Calculated properties

With PBE, we obtain for perovskite barium zirconium sulfide (ε_biax = -1.5% in the (010) plane) a calculated lowest direct bandgap of 0.900 eV. In experiments on unstrained BaZrS3 (distorted perovskite, Pnma), the band gap is 1.7 eV (powder, photoluminescence and diffuse reflectance).
With WC, we obtain for SrTiO3 (space group R3m) a calculated lowest direct bandgap of 2.239 eV. In experiments on SrTiO3 (cubic perovskite, Pm-3m), the smallest direct gap is 3.75 eV (Γ-Γ).